Calculations on In2GaAs2Sb (space group P3m1) with PBE yield a near-Fermi-level density of states (DOS, window half-width ≈ 0.2 eV) of 0.075 states/eV per atom.
Calculations on a (11-20) slab of rhombohedral CaMgS2 (space group R-3m) (7.7 Å film) with PBEsol yield a calculated bandgap of 2.30 eV.
With SCAN, we obtain for beta-AgMgSb (space group P4/nmm) a near-Fermi-level density of states (DOS, window half-width ≈ 0.4 eV) of 0.314 states/eV per atom.
Calculations on a neutral arsenic-on-phosphorus antisite in orthorhombic Al3PAs2 (space group Imm2) (30-atom cell) with r²SCAN yield a mean outward displacement of first-shell atoms from the defect site of 0.061 Å and a maximum atomic displacement in the host lattice of 0.063 Å.
With PBE, we obtain for monoclinic Lu2AlGaO6 (space group Cm) a calculated bandgap of 3.68 eV.
With PBEsol, we obtain for a bromine-on-selenium substitution in trigonal PtSeTe (space group P3m1) (1 in 9) a near-Fermi-level density of states (DOS, window half-width ≈ 0.4 eV) of 0.352 states/eV per atom.
With PBEsol, we obtain for HfGeO4 (space group I41/a) an a-axis lattice constant of 4.853 Å, a c-axis length of 10.48 Å, a mass per unit volume of 8.478 g/cm³, an average nearest-neighbor distance of 1.838 Å and a min. internuclear distance of 1.781 Å. Experimentally, it has a = 4.85, c = 10.5 Å (scheelite).
With PBEsol, we obtain for a gallium-on-silicon substitution (next to 2 Ge, 3 Mo, 3 Si and 2 W) in monoclinic W2MoGe2Si4 (space group Cm) (1 in 12) a near-Fermi-level density of states (DOS, window half-width ≈ 0.4 eV) of 0.201 states/eV per atom.
Calculations on hexagonal TiSiC2 (space group P63mc) with PET-OMAD-S (machine-learned potential) yield a volume of 11.6 Å^3/atom.
With PET-OMat-S (machine-learned potential), we obtain for a (001) slab of monoclinic ordered Hf0.6Zr0.4 (space group C2/m) (21.7 Å film) an E_surf of 1.84 J/m².
Calculations on a (100) slab of polar orthorhombic ZrO2 (10.5 Å film) with RPBE (remark: doubtful: it includes the strain energy of another functional's geometry) yield an E_surf of 0.82 J/m². As measured, ZrO2 (monoclinic, P21/c) has a mean surface energy of 1.9 J/m² (surface enthalpy, derived from experimental data).
With PBE, we obtain for an oxygen-on-boron substitution in tetragonal Ni2B (space group I4/mcm) (1 in 8) (remark: doubtful: it includes the strain energy of another functional's geometry) a substitutional energy of 1.57 eV.
Calculations on rhombohedral Al4NiAg3 (space group R-3m) with EAM (force field) (remark: doubtful: it relaxed to a cell whose proportions differ from the given one's by over 8%) yield a G_Hill of 39.07 GPa, a Hill-averaged Young's modulus of 105.9 GPa, an elastic constant C11 of 186.1 GPa, an elastic constant C12 of 96.61 GPa, an elastic constant C13 of 86.83 GPa and an elastic constant C33 of 183.1 GPa.
Calculations on a lead-on-aluminum substitution in rhombohedral ScAlO3 (space group R3c) (25% Pb) with PBE yield a total spin moment per cell of 0.998 Bohr magnetons and a largest local spin magnetic moment μ_spin of 0.232 Bohr magnetons.
Calculations on a slab model of the (110) surface of CoAl (about 8 Å thick, with B for the outermost Al) with PBE yield a near-Fermi-level density of states (DOS, window half-width ≈ 0.2 eV) of 0.679 states/eV per atom, an electron spin polarization in an energy window around E_F of -10.39 % and a largest local spin magnetic moment μ_spin of 1.111 Bohr magnetons.
With PBE, we obtain for a (110) slab of antifluorite Na2S (11.6 Å film) an electron affinity χ of 2.38 eV.
With rSCAN, we obtain for a (100) slab of monoclinic ordered MgSe0.4Te0.6 (space group C2/m) (4.6 Å film) an electron affinity χ of 3.70 eV.
With LDA, we obtain for a (0001) slab of hexagonal AuAg3 (space group P63/mmc) (9.4 Å film) (remark: doubtful) a near-Fermi-level density of states (DOS, window half-width ≈ 0.2 eV) of 0.192 states/eV per atom.
With LDA, we obtain for a free-standing 2D crystal of monoclinic SnPtS4 (space group C2/m) (2 layers) an energy of cleavage of 0.30 J/m².
Calculations on a neutral Al-on-Sc antisite in ScGa2AlN4 (space group P-42m) (32-atom cell, from the pure elements) with PBE yield a formation energy of 0.16 eV.
With PBEsol, we obtain for a neutral niobium-on-molybdenum antisite in trigonal TiNb2MoN4 (space group P-3m1) (32-atom cell, from the pure elements) a formation energy of -1.34 eV.
With LDA, we obtain for rhombohedral Y2Ni2SiTe (space group R3m) a volume of 18.8 Å^3/atom.
Calculations on monoclinic ordered HfS0.5Se1.5 (space group Pm) with PBE0@PBE yield a calculated bandgap of 1.96 eV. When HfS0.5Se1.5 (alloy, P-3m1) is measured, the band gap is 1.35 eV (300 K, optical absorption edge).
Calculations on a (110) slab of 3C-SiC (15.4 Å film, hydrogen-capped) with rSCAN (remark: doubtful: it includes the strain energy of another functional's geometry) yield an E_surf with the bulk solid and H2 molecules as reference states of -0.087 J/m².